| formula | space group | system | theory | remark | theoretical VBM–CBM gap [eV] | experiment |
|---|---|---|---|---|---|---|
| orthorhombic Fe<sub>3</sub>Ni(010) surface | Immm | 9.8 Å thick film | mBEEF | - | 0.00 | - |
| Ba8ZnGa2 | C2/m | (110) surface, 16.4 Å film | HSEsol | - | 0.00 | - |
| Hf3TiS2Se6 | C2 | sheet, 1 layer | vdW-DF-C09 | - | 0.30 | - |
| Ca<sub>2</sub>CdO<sub>3</sub> | - | (001)-oriented film, ~10 Å thick ({110} of the parent cubic lattice) | rMGGAC | - | 2.16 | - |
| Fe2Ir3Zn | P4/mmm | - | DFT-HSE06 | - | 0.00 | - |
| Ba2CaS3 | Immm | (010) surface, 12.3 Å film | sX-LDA | - | 2.64 | - |
| tetragonal FePtNi<sub>2</sub> | I-4m2 | - | DFT-HSE06 | - | 0.00 | - |
| monoclinic NbMo<sub>4</sub>PtAl<sub>2</sub> | Pm | - | DFT (LDA) | - | 0.00 | - |
| tetragonal RbAlO<sub>2</sub>(110) surface | I-42d | 15.8 Å thick film | DFT-HSE06 | - | 4.39 | - |
| KCl2 | P-1 | - | evGW0@r2SCAN | - | 5.85 | - |
| tetragonal K<sub>3</sub>OBr(100) surface | P4/mbm | 10.9 Å thick film | DFT-PBEsol | - | 0.72 | - |
| tetragonal ThOSe | P4/nmm | - | DFT-r2SCAN | - | 1.11 | band gap 1.65 eV (single crystal, single-crystal optical absorption) |
| orthorhombic Sc<sub>3</sub>RhCo<sub>2</sub>Ge<sub>3</sub> | Amm2 | - | DFT-HSE06 | - | 0.00 | - |
| rhombohedral ScPt<sub>2</sub>Zn<sub>2</sub>Ga<sub>2</sub>(0001) surface | R-3m | 6.9 Å thick film | DFT-r2SCAN | - | 0.00 | - |
| Ba8Sr6Ir | R-3 | - | DFT-HSE06 | - | 0.00 | - |
| Sc4Ge2N | I4/mmm | - | HSE03 | - | 0.00 | - |
| tetragonal ordered NaBr<sub>0.2</sub>I<sub>0.8</sub>(001) surface | I4/mmm | 15.8 Å thick film | DFT-HSE06 | - | 4.74 | - |
| CaBiBS4 | C2/m | sheet, 2 layers | HSE06+D3 | - | 3.04 | - |
| La2Pt3PdSn2 | P3m1 | (11-20) surface, 4.6 Å film | DFT-HSE06 | - | 0.00 | - |
| tetragonal Ba<sub>2</sub>MgS<sub>2</sub>I<sub>2</sub>(100) surface | I4/mmm | 7.4 Å thick film | r2SCAN+rVV10+SOC | - | 2.05 | - |
| tetragonal RhNi<sub>4</sub> | I4/m | - | optB88-vdW | - | 0.00 | - |
| MgCN2 | R-3m | - | SCAN | - | 4.39 | - |
| DySI | Pmmn | sheet, 1 layer | r2SCAN+D3(BJ) | not the ground state; doubtful | 0.74 | - |
| monoclinic Ca<sub>3</sub>Ni<sub>2</sub>Ga<sub>4</sub>(010) surface | C2/m | 8.6 Å thick film | DFT-r2SCAN | - | 0.00 | - |